DFT results

Q: What does RPBE give for a 2D form of Ga5InSeTe5 (remark: doubtful)?
A: The ionization potential is 5.20 eV.

Q: What does optB88-vdW give for CuHfNaSe3 (Pnma) (under uniaxial strain of +3.6% in the [001] direction)?
A: The calculated smallest direct gap is 0.452 eV.
Experimentally, unstrained CuHfNaSe3 (P21/m) has a band gap of 1.3 eV (powder, diffuse reflectance).

Task: estimate the SCAN result for ordered Mg0.25Zn0.75S (Cm) (remark: doubtful: it includes the strain energy of another functional's geometry).
Answer: formation energy -1.12 eV/atom

Task: estimate the PET-OMat-S (machine-learned potential) result for L12-ordered CoNi3.
Answer: energy relative to the R-3m structure 13.64 meV/atom

Q: What does PBEsol give for trigonal Se (remark: doubtful: it relaxed to a cell whose proportions differ from the given one's by over 8%)?
A: The lowest optical phonon at the zone centre (negative if imaginary) is 126.6 cm⁻¹.

Task: estimate the PBE result for a 2D form of P (both in-plane lattice constants changed by +0.8%) (remark: without LO-TO splitting).
Answer: highest zone-center phonon 453 cm-1

Q: What does HSE06 give for O6RuSr2Ti (P4/mmm) (under 6 GPa pressure) (remark: doubtful)?
A: The largest spin moment on one atom is 1.117 μB.

Task: estimate the PBEsol result for HfN (P63/mmc) (remark: doubtful: it includes the strain energy of another functional's geometry).
Answer: energy relative to the rocksalt structure 27.25 meV/atom